DFT results

Formula & Symmetry & System & Functional & Calculated bandgap energy [eV] & experiment \\
\hline
Ba$_2$PbSnO$_6$ & Cmmm & on the lattice of Ba2TiSnO6 & DFT-PBE & 0.00 & - \\
LiPdGa$_2$ & Fm$\bar{3}$m & +1.6% biaxial strain in the (001) plane & DFT-r2SCAN & 0.00 & - \\
CoPt$_2$NiAl$_4$ & Amm2 & +3% biaxial strain in the (001) plane & BLYP & 0.00 & - \\
PbSb2O6-type strontium metaantimonate & - & - & DFT (LDA) & 2.85 & band gap = 5.0 eV (powder, optical) \\
K$_4$CdP$_2$ & R$\bar{3}$m & +3% uniaxial strain along [0001] & HSE06@PBE & 1.57 & - \\
TiSi$_3$O$_8$ & P3m1 & - & RPBE & 4.33 & - \\
MnFe$_2$Pt$_4$Co$_5$ & Pmmm & - & DFT (LDA) & 0.00 & - \\
HfSi$_5$N$_8$ & Pm & - & DFT-PBEsol & 2.90 & - \\
PbSnO$_2$ & Cmc2$_1$ & - & rVV10 & 1.43 & - \\
SiGe & R$\bar{3}$m & +2% biaxial strain in the (0001) plane & DFT-HSE06 & 0.72 & Si0.5Ge0.5 (alloy, amorphous): optical gap = 1.45 eV (film, hydrogenated a-Si,Ge:H, about 50 at.% Ge, glow discharge, Tauc plot) \\
Cu$_4$Zn$_4$AsP$_3$ & P$\bar{4}$3m & -3% biaxial strain in the (001) plane & DFT-PBEsol & 0.00 & - \\
CsPbClBr$_2$ & P4/mmm & -3% uniaxial strain along [100] & DFT-PBE & 1.51 & unstrained CsPbClBr2 (phase not stated): band gap = 2.57 eV (polycrystal) \\